ZrTi6Sn3Si (space group No. 160)
functional: PET-OMAD-S (machine-learned potential)
volume: 17.8 Å³/atom

HfTi3In2Al2 (space group I4mm)
functional: DFT (PBEsol)
volume: 17.7 Å³/atom

LiNbRhIn (space group F-43m)
functional: HSE06 hybrid DFT
volume: 15.5 Å³/atom

Na3PS4 (space group No. 31)
functional: N12
volume: 25.3 Å³/atom
lab value: Na3PS4 (P-421c): volume 21.44 Å³/atom (300 K, diffraction)

CoIr3Pt4Si4 (space group No. 121)
functional: r2SCAN meta-GGA
volume: 14.4 Å³/atom

RbIn3 (space group No. 119)
functional: PET-MAD-S 1.6 (machine-learned potential)
volume: 34.2 Å³/atom

AlVO4 (space group Fd-3m)
functional: r2SCAN meta-GGA
volume: 10.9 Å³/atom

Ga2Sn4BiAs (space group No. 82)
functional: r2SCAN meta-GGA
volume: 31.5 Å³/atom

Fe8Co (space group No. 139)
functional: MEAM (force field)
volume: 11.7 Å³/atom

ZnCP2 (space group No. 122)
functional: HSE06 hybrid DFT
volume: 24.9 Å³/atom

ordered Ta0.5Nb0.5W (space group No. 99)
functional: PET-OMat-S (machine-learned potential)
volume: 17.1 Å³/atom

Mg2Hg4S2Te3Se (space group No. 8)
functional: DFT (PBEsol)
volume: 29.5 Å³/atom